Calculated properties

wurtzite cadmium sulfide [P6_3mc], (11-20) facet, 4.2 Å film by DFT (PBE) -> ionization energy 6.16 eV; vs expt.: CdS (P63mc): ionisation energy 7.26 eV (photoemission)
CrCS [Pmn21], (100) surface, 4.3 Å film by r2SCAN meta-GGA (remark: doubtful: the cell's symmetry or starting geometry may have kept it from a lower structure) -> ionization energy 4.58 eV
monoclinic Sn2SSe2Te [Pm], 2D slab, 2 layers by r²SCAN+rVV10 (remark: doubtful) -> ionization energy 5.75 eV
rhombohedral indium monosulfide [R3m], 2D slab, 2 layers by revPBE+D3(BJ) -> ionization energy 6.15 eV
aluminum arsenide, (110) slab, about 14 Å thick, with Sb for the outermost As by DFT (PBE) -> ionization energy 4.71 eV
Ge2SSe [P21/m], sheet, 1 layer by HSE06@PBE -> ionization energy 4.89 eV; vs expt.: Ge2SSe (alloy, Pnma): ionisation energy 5.6 eV (XPS)
rhombohedral ordered Mg0.25Zn0.75O [R3m], (11-20) facet, 8.1 Å film by DFT (PBE) -> ionization energy 5.66 eV
orthorhombic tungsten dioxydibromide [Pmma], 2D slab, 1 layer by HSE06@PBE -> ionization energy 7.53 eV